Task: estimate the DFT-PBEsol result for NiAl2 in P-3m1 (-2.4% uniaxial strain along [0001]) (remark: doubtful).
Answer: average vF 6.004 10⁵ m/s

Q: What does DFT-r2SCAN give for vacancy-ordered double perovskite HfCs2I6 ((110) biaxial strain, ε∥ = +3%, ε⊥ = 0)?
A: The relative permittivity εr (electronic contribution, averaged over directions) is 3.535 and the orientationally averaged refractive index in the long-wavelength limit is 1.880.

Task: estimate the DFT-PBEsol result for α-PbO2-type SnO2 in Pbcn (+2% biaxial strain in the (010) plane).
Answer: longest center-to-vertex distance in the O coordination polyhedron 2.115 angstrom and ε⊥ (normal to the (010) plane) -1.826 %

Task: estimate the DFT-PBE result for ordered Si0.5Ge0.25Sn0.25 in P-4m2, #115 (biaxially strained by +0.75% in the (001) plane).
Answer: average volume per atom 25 Å3/atom

Task: estimate the HSE06@PBE result for a sheet of ordered Mo0.25W0.75Se2 (isotropic in-plane strain of +2%).
Answer: calculated band-gap energy 1.7 eV

Q: What does DFT-PBE give for ordered W0.75Mo0.25O3 in Amm2, #38 (ε_[010] = -2.4%, uniaxial)?
A: The calculated band-gap energy is 0.3 eV.

Task: estimate the PBE+D3(BJ) result for ReMoS4 in Cm, #8 ((100) biaxial strain, ε∥ = +1%, ε⊥ = 0).
Answer: mean nearest-neighbour distance 2.389 angstrom, d_min(Mo–first shell) 2.401 angstrom and longest center-to-vertex distance in the Mo coordination polyhedron 2.452 angstrom

Q: What does DFT-PBE give for La4MgOS6 in P63mc (+1% uniaxial strain along [0001]) (remark: doubtful)?
A: The average electron effective mass is 2.74 mₑ.

Task: estimate the Stillinger-Weber (force field) result for ordered CdS0.5Se0.5 in Cm, #8 (shear strain of +1.5% between the [100] and [010] directions).
Answer: strain energy 0.622 meV atom⁻¹ and shear stress 0.506 GPa

Task: estimate the PET-OMat-S (machine-learned potential) result for ZnHgCdSe3 in C2221, #20.
Answer: average volume per atom 28 Å3/atom

Task: estimate the DFT (LDA) result for zinc-blende AlAs (biaxially strained by -3% in the (001) plane).
Answer: average volume per atom 22 Å3/atom
In experiments on unstrained AlAs (F-43m), the volume is 22.67 Å³/atom (diffraction).

Q: What does DFT-r2SCAN give for a sheet of Bi2S3 (-1% biaxial strain in its plane)?
A: The electron affinity is 4.2 eV.